Crystal; Symmetry; System; Theory; Remark; top zone-centre optical mode [cm-1]; experimental value
SnGe₄; No. 74; +2.4% biaxial strain in the (100) plane; PBEsol; without LO-TO splitting; 261; -
Pb4Cd2S3Se3; C2/m; +0.75% uniaxial strain along [010]; HSE06; without LO-TO splitting; 209; -
gamma′-Ni3Al; Pm-3m; +1.2% biaxial strain in the (110) plane; SOGGA; without LO-TO splitting; 351; -
Si₃Se₄; No. 55; +1.6% uniaxial strain along [010], other dimensions held; r2SCAN; "doubtful: a control may not isolate what it is meant to, or may not be quite as described; without LO-TO splitting"; 382; -
TiPdGe; No. 189; -1% uniaxial strain along [11-20]; r2SCAN; without LO-TO splitting; 263; -
hexagonal diamond silicon; No. 194; -; SCC-DFTB (tight binding); without LO-TO splitting; 508; highest zone-centre phonon 516 cm⁻¹ (4-layer polytype, powder, Raman at room temperature)
SiGeCl₄; No. 31; +3% biaxial strain in the (100) plane; rVV10; without LO-TO splitting; 569; -
Cd3PClI2; Pm; -; MACE-MPA-0 (machine-learned potential); without LO-TO splitting; 319; -
In₂Ga₄AlP₇; No. 44; -; r2SCAN; without LO-TO splitting; 452; -
rubidium hexafluorotantalate; No. 225; +3% uniaxial strain along [111]; PBEsol; without LO-TO splitting; 680; -
Co₄Al₃Ge; No. 123; -1% biaxial strain in the (001) plane; MACE-MPA-0 (machine-learned potential); without LO-TO splitting; 377; -
TaPdCu; No. 187; -; MACE-MPA-0 (machine-learned potential); without LO-TO splitting; 230; -